First-principles data

When RuNi3Si8 [P4/mmm] is calculated with WC, the density of states within about 0.4 eV of the Fermi level is 0.258 states/eV per atom.

We ran rigid-ion Morse (force field) on MgO [Fm-3m] (+3% uniaxial strain along [111]) and found that its energy relative to the unstrained cell is 7.018 meV/atom and its uniaxial stress, positive in tension is 7.983 GPa.

We ran PET-OMat-S (machine-learned potential) on bcc Pt and found that its energy relative to the fcc structure is 83.03 meV/atom.

When fcc Zr is calculated with LDA (remark: doubtful: it includes the strain energy of another functional's geometry), the energy relative to the bcc structure is -14.61 meV/atom.

When Sc2Si2O7 [P21/m] is calculated with r2SCAN, the lowest optical phonon at the zone centre (negative if imaginary) is 148.2 cm⁻¹, the mean electronic relative permittivity is 3.480 and the long-wavelength refractive index (mean over directions) is 1.865. When Sc2Si2O7 (C2/m) is measured, the refractive index is 1.754 (at 589 nm, least principal value).

When Pt2NCl [P42] is calculated with r2SCAN, the theoretical band gap is 0.00 eV.

When 2H-SiC [P63mc] (started as wurtzite) is calculated with non-SCC DFTB (tight binding), the energy relative to the P63mc (form 1) structure is 10.78 meV/atom.

We ran GW (G₀W₀@PBE) on ScGaO3 [R3c] (-3% uniaxial strain along [0001]) and found that its theoretical smallest direct gap is 5.661 eV.

We ran PBEsol on ScGa2AlO6 [R3] (-2% biaxial strain in the (0001) plane) and found that its volume is 9.6 Å³/atom.

We ran PBE on HgMgS2 [P3m1] (+1% uniaxial strain along [0001]) and found that its energy relative to the unstrained cell is 0.486 meV/atom and its uniaxial stress, positive in tension is 0.649 GPa.

When Ga4TeSe2S [Cm] (+2.4% biaxial strain in the (001) plane, other dimensions held) is calculated with LDA (remark: doubtful: the gap is so narrow that the bands may be inverted), the electron effective mass is 0.17 m_e.

We ran PBE+D3(BJ) on Nb2Mo2O11 [R-3m] and found that its bulk modulus is 48 GPa.

When CuSnO2 [P4mm] (-2% uniaxial strain along [100]) is calculated with r2SCAN+D3(BJ), the density of states within about 0.2 eV of the Fermi level is 0.356 states/eV per atom and the mean Fermi velocity is 3.909 10⁵ m/s.

We ran PBE on Re2S3Te [P3m1] and found that its magnetic moment is 0.07 μB/atom.

We ran RPBE on HfZrTiSiO8 [I-4m2] and found that its theoretical smallest direct gap is 3.742 eV.

We ran PBEsol on YGa2 [P6/mmm] and found that its elastic constant C13 is 45.48 GPa, its elastic constant C44 is 62.57 GPa, its Poisson's ratio (Hill average) is 0.208, its longitudinal speed of sound in a polycrystal is 5.057 km/s, its transverse speed of sound in a polycrystal is 3.070 km/s and its elastic Debye temperature is 370.7 K.

When Ti5C2N3 [R-3m] (-3% biaxial strain in the (0001) plane) is calculated with LDA, the volume is 8.9 Å³/atom.

We ran LAK on Pd8Ge3Si [Pmm2] and found that its density of states within about 0.4 eV of the Fermi level is 0.411 states/eV per atom.

When In2Ga2AlAs5 [R3m] is calculated with PET-MAD-S 1.6 (machine-learned potential), the volume is 25.1 Å³/atom.

We ran MACE-MPA-0 (machine-learned potential) on SiGe [Pmna] (+1.5% shear strain between [100] and [010]) (remark: without LO-TO splitting) and found that its highest zone-center phonon is 419 cm-1. Experimentally, Si0.5Ge0.5 (diamond-type random alloy, Fd-3m) has a highest zone-centre phonon of 490 cm⁻¹ (film, 300 K, Raman scattering).

We ran PBEsol on Sr2PbSnO6 [Fm-3m] and found that its bulk modulus is 138 GPa.

When SnGeN2 [Ima2] (-1% biaxial strain in the (001) plane) is calculated with SCAN, the theoretical band gap is 0.89 eV.

When GeSi2O6 [C222] (at 3 GPa) is calculated with HSE06, the theoretical smallest direct gap is 6.705 eV.

When ReNiBi [F-43m] is calculated with RPBE, the bulk modulus is 115 GPa.

When Ti2VNb6O21 [Cm] is calculated with PBE+U, the formation energy is -3.07 eV/atom.

When YCoGa5 [P4/mmm] (+4.5% biaxial strain in the (001) plane, other dimensions held) is calculated with PET-OMAD-S (machine-learned potential), the energy relative to the unstrained cell is 39.91 meV/atom and the mean in-plane stress, positive in tension is 7.561 GPa.

When TaNbC2 [Cm] (-1% uniaxial strain along [001]) is calculated with r2SCAN, the density of states within about 0.4 eV of the Fermi level is 0.314 states/eV per atom.

We ran SevenNet-0 (machine-learned potential) on V7WCN5 [Amm2] and found that its volume is 10.0 Å³/atom.

We ran HSE06@PBE on Ga2AlPAs2 [P3m1] (+1% biaxial strain in the (0001) plane, other dimensions held) and found that its theoretical smallest direct gap is 1.392 eV.

When PbGeAs2 [P3m1] is calculated with PBE+D3(BJ), the density of states within about 0.2 eV of the Fermi level is 0.150 states/eV per atom and the mean Fermi velocity is 3.682 10⁵ m/s.

We ran PBEsol on HgPbS2 [P4/mmm] and found that its formation energy is -0.27 eV/atom.

When cubic perovskite SrZrO3 is calculated with GW (G₀W₀@PBE), the theoretical band gap is 4.98 eV.